Calculated properties

compound; space group; system; method; remark; result; experiment
Ni3Sb4; C2/m; at 7.5 GPa; DFT (PBEsol); -; "lattice parameter a 11.92 Å; length of lattice vector b 3.943 Å; c 5.308 Å; mass density 9.158 g/cm3; average nearest-neighbor distance 2.534 Å"; -
Zn2Sb2O7; C2/m; -; hybrid DFT (HSE06); -; "lattice parameter a 6.204 Å; length of lattice vector b 9.680 Å; c 5.348 Å; mass density 5.035 g/cm3; average nearest-neighbor distance 1.926 Å; angle between the a and c axes of the conventional cell 93.00 degrees"; -
Ba4SrO5; I4/m; -; hybrid DFT (HSE06); -; "lattice parameter a 8.631 Å; c 5.462 Å; mass density 5.852 g/cm3; average nearest-neighbor distance 2.661 Å"; -
Hf3IrAu2Al3 intermetallic; P-62m; -; DFT (r2SCAN); -; "lattice parameter a 6.697 Å; c 4.093 Å; mass density 12.56 g/cm3; average nearest-neighbor distance 2.648 Å; shortest Au–neighbor distance in the first coordination shell 2.599 Å; maximum distance from Au to its first-shell neighbors 2.879 Å"; -
spinel CuCr2Se4; -; -0.75% [111] uniaxial strain; DFT (PBEsol); -; "lattice parameter a 10.21 Å; mass density 6.025 g/cm3; average nearest-neighbor distance 2.381 Å; shortest Cr–neighbor distance in the first coordination shell 2.481 Å; maximum distance from Cr to its first-shell neighbors 2.483 Å; mean strain normal to the load axis 0.257 %"; unstrained CuCr2Se4 (spinel, Fd-3m): a = 10.337 Å (X-ray diffraction), density 5.818 g/cm³ (ceramic, X-ray density)
Cu4Hf2Te5S; Cm; -; DFT (r2SCAN); doubtful; lattice parameter a 19.96 Å; -
CoNiAl2 intermetallic; Pmma; under biaxial strain of -1% in the (010) plane; DFT (r2SCAN); -; "lattice parameter a 4.000 Å; length of lattice vector b 2.843 Å; c 8.018 Å; mass density 6.250 g/cm3; average nearest-neighbor distance 2.447 Å; shortest Co–neighbor distance in the first coordination shell 2.442 Å"; -
C6H2F4O2; P21/c; -; HSE06+D3; -; "lattice parameter a 6.670 Å; length of lattice vector b 4.684 Å; c 10.27 Å; mass density 2.020 g/cm3; average nearest-neighbor distance 1.240 Å; angle between the a and c axes of the conventional cell 111.1 degrees"; -
titanium molybdenum silicide Ti3MoSi4; Pmmm; under biaxial strain of +3% in the (001) plane; DFT (r2SCAN); -; "lattice parameter a 3.628 Å; length of lattice vector b 4.482 Å; c 7.314 Å; mass density 4.914 g/cm3; average nearest-neighbor distance 2.570 Å; shortest Ti–neighbor distance in the first coordination shell 2.564 Å"; -
zirconium platinum sulfide ZrPt2S6; C2/m; -1% [010] uniaxial strain; HSE06+D3; -; "lattice parameter a 13.40 Å; length of lattice vector b 3.530 Å; c 8.016 Å; mass density 6.143 g/cm3; average nearest-neighbor distance 2.396 Å; shortest S–neighbor distance in the first coordination shell 2.345 Å"; -
sulphur dioxide; Aea2; -0.8% [100] uniaxial strain; HSE06+D3; -; "lattice parameter a 6.050 Å; length of lattice vector b 5.964 Å; mass density 1.873 g/cm3; average nearest-neighbor distance 1.423 Å; shortest O–neighbor distance in the first coordination shell 1.423 Å; maximum distance from O to its first-shell neighbors 1.423 Å"; "SO2 (Aea2): a = 6.07, b = 5.94, c = 6.14 Å (143 K, diffraction, on the paper's own axes); unstrained SO2 (phase not stated): density 1.928 g/cm³ (82 K)"
Sn3PtS7Te; R3m; +3% [0001] uniaxial strain; hybrid DFT (HSE06); -; "lattice parameter a 7.515 Å; c 18.10 Å; mass density 5.082 g/cm3; average nearest-neighbor distance 2.498 Å; shortest Sn–neighbor distance in the first coordination shell 2.573 Å; maximum distance from Sn to its first-shell neighbors 2.853 Å"; -
C12H28NiP2Se4; P21/c; at 1.5 GPa; r2SCAN+rVV10; -; "lattice parameter a 8.969 Å; length of lattice vector b 10.20 Å; c 12.38 Å; mass density 2.272 g/cm3; average nearest-neighbor distance 1.241 Å; shortest P–neighbor distance in the first coordination shell 1.818 Å"; C12H28NiP2Se4 (P21/c): a = 9.287 Å (single crystal, 100 K, single-crystal X-ray diffraction, on the paper's own axes)
gold tin bismuth antimonide Au4Sn2BiSb; I-4m2; -; DFT (PBEsol); -; "lattice parameter a 5.711 Å; c 11.37 Å; mass density 12.14 g/cm3; average nearest-neighbor distance 2.806 Å"; -
Nb2CSe2; P-3m1; -; r2SCAN+D3(BJ); -; "lattice parameter a 3.318 Å; c 9.018 Å; mass density 6.871 g/cm3; average nearest-neighbor distance 2.391 Å; min. NN distance for Nb 2.239 Å"; -
Mg2In4AlZnSn4; I222; under biaxial strain of -0.5% in the (010) plane; DFT (r2SCAN); -; "lattice parameter a 6.452 Å; length of lattice vector b 6.511 Å; c 14.08 Å; mass density 6.037 g/cm3; average nearest-neighbor distance 2.916 Å; shortest In–neighbor distance in the first coordination shell 2.972 Å"; -